Simulation summary

According to DFT-PBE, a sheet of ReMo₃S₈ has a theoretical electronic band gap of 0.00 eV.
According to DFT-r2SCAN, the (101̄0) surface plane of Ni₂HfSb (P6₃/mmc, No. 194) (film 7.2 angstroms in thickness) has a DOS near EF (about ±0.2 eV) of 0.531 states/eV per atom.
According to vdW-DF-C09, the (101̄1) surface plane of SnIn₃Au₂ (R3̄m, No. 166) (film 8.0 angstroms in thickness) has a vacuum work function of 4.08 eV.
According to optB88-vdW, As substituting for Se (site 2 of 3) in SnPt2Se6 (P-3m1) (1 in 24) has a DOS near EF (about ±0.4 eV) of 0.203 states/eV per atom.
According to DFT-PBEsol, the (001) surface of HfTiSi4 (P2/c) (9.0 Å film) has a DOS near EF (about ±0.2 eV) of 0.481 states/eV per atom.
At the PET-OMat-S (machine-learned potential) level, the (100) surface plane of ε-SnCu₃ (Pmmn, No. 59) (film 8.4 angstroms in thickness) shows a surface energy per unit area of 0.96 J m-2.
According to GFN1-xTB (tight binding), WMoSe4 (Cm) (remark: doubtful: it relaxed to a cell whose proportions differ from the given one's by over 8%) has a cell volume per atom of 19.2 A^3/atom.
According to DFT-PBE, the (11-20) surface of K2PdC2 (P-3m1) (7.8 Å film) has an EA of 2.07 eV.
According to DFT-HSE06, the (100) surface plane of PbGeSSe (Pmn2₁, No. 31) (film 6.1 angstroms in thickness) has a theoretical smallest valence-to-conduction band gap at the same k-point of 1.351 eV.
At the SevenNet-0 (machine-learned potential) level, Li2NbOsO6 (R-3) shows an incompressibility of 126 GPa.
According to DFT-PBE, Fe2PtNi9 (P-3m1) has a heat of formation of -0.07 eV per atom.
At the DFT-PBE level, the (001) surface plane of TiO₂ (Pnma, No. 62) (film 9.1 angstroms in thickness) shows an ionization potential (IP) of 6.57 eV. In experiments on TiO2 (P42/mnm), the ionisation energy is 7.36 eV (single crystal, (001) face, photoelectron spectroscopy).